We ran DFT-LDA on brannerite-type ZnV$_2$O$_6$ (-3.6% [010] uniaxial strain) (remark: doubtful) and found that its electron effective mass m* is 1.87 mₑ.
When CsPbBr$_2$I (space group P4/mmm, no. 123) (+0.8% equibiaxial strain in (100)) is calculated with GW (G₀W₀@PBE), the computed minimum vertical band gap is 2.099 eV.
When Er$_2$CoGa$_3$ (space group P6$_3$/mmc, no. 194) is calculated with GGA-PBE, the ΔE$_f$ is -0.6 eV per atom.
When InB$_6$P$_2$Sb$_5$ (space group R3m, no. 160) is calculated with MACE-MPA-0 (machine-learned potential), the bulk modulus B$_0$ is 50 GPa.
We ran GGA-PBEsol on YGaN$_2$ (space group R-3m, no. 166) and found that its volume is 12 Å^3/atom.
When trigonal Se (space group P3$_2$21, no. 154) (+1.6% biaxial strain parallel to (10-10), zero out-of-plane strain) is calculated with vdW-DF-cx, the computed E$_{gap}$ is 0.3 eV. As measured, unstrained Se (P3121) has a band gap of 1.8 eV (0 K).
We ran GGA-PBEsol on Mn$_2$Fe$_2$PdNi$_3$ (space group P4mm, no. 99) (+1.5% [001] uniaxial strain) and found that its lattice parameter along the a axis is 2.614 Å, its unit-cell edge length c is 13.93 Å, its mass density is 8.796 g cm⁻³, its mean nearest-neighbor separation is 2.503 Å, its distance from iron to the closest atom in its first coordination shell is 2.474 Å and its longest Fe–X distance (X = first-shell neighbor) is 2.648 Å.
When BaMn$_9$Ge$_4$ (space group I4/mcm, no. 140) is calculated with GGA-PBE, the net spin moment is 0.6 μB/atom.
When Mn$_2$Sb (space group P4/nmm, no. 129) (alternating spin-up and spin-down (110) planes) is calculated with GGA-PBEsol, the mass density is 8.328 g cm⁻³ and the mean nearest-neighbor separation is 2.586 Å. In the lab, Mn2Sb (tetragonal, P4/nmm) shows a density of 6.99 g/cm³.
When K$_4$HgCS (space group R3m, no. 160) (+2% biaxial strain parallel to (0001), zero out-of-plane strain) is calculated with GGA-PBEsol, the mean nearest-neighbor separation is 2.711 Å, the distance from mercury to the closest atom in its first coordination shell is 1.997 Å and the longest Hg–X distance (X = first-shell neighbor) is 1.997 Å.
We ran PET-OMAD-S (machine-learned potential) on PbGeSSe (space group R3m, no. 160) (same cell size and shape as PbSnSSe) (remark: without LO-TO splitting) and found that its highest-frequency Γ mode without LO–TO splitting is 200 cm^-1.
We ran DFT-LDA on Au$_4$Cu$_5$Sn$_3$ (space group P3m1, no. 156) and found that its electronic DOS in a window of about ±0.4 eV centered on the Fermi energy is 0.254 states/eV per atom.
When ZrAg$_5$ (space group F-43m, no. 216) is calculated with EAM (force field), the bulk modulus B$_0$ is 107 GPa.
We ran HSE06@PBE on InPS$_4$ (space group I-4, no. 82) (+3% [100] uniaxial strain) and found that its computed E$_{gap}$ is 3.3 eV. When unstrained InPS4 (I-4) is measured, the band gap is 3.44 eV.
We ran MACE-MPA-0 (machine-learned potential) on Y2InGa5 (space group I4/mmm) and found that its polycrystalline shear modulus in the Voigt-Reuss-Hill approximation is 37.51 GPa, its isotropic Young's modulus in the Voigt–Reuss–Hill (VRH) scheme is 93.75 GPa, its elastic modulus C$_{11}$ is 114.4 GPa, its elastic modulus C$_{12}$ is 26.49 GPa, its elastic modulus C$_{13}$ is 43.65 GPa and its elastic modulus C$_{33}$ is 106.0 GPa.
When TiNbAl4 (space group Amm2) is calculated with PET-OMAD-S (machine-learned potential), the polycrystalline shear modulus in the Voigt-Reuss-Hill approximation is 70.99 GPa and the isotropic Young's modulus in the Voigt–Reuss–Hill (VRH) scheme is 175.1 GPa.